Computed values

Gd₂SiWO₈ [#82]
functional: r²SCAN
net moment: 1.17 μB/atom

Heusler Co₂MnSi [#225]
functional: DFT-LDA
net moment: 1.25 μB/atom
expt.: saturation moment per atom = 1.25 μB (Heusler L2_1, low temperature magnetometry)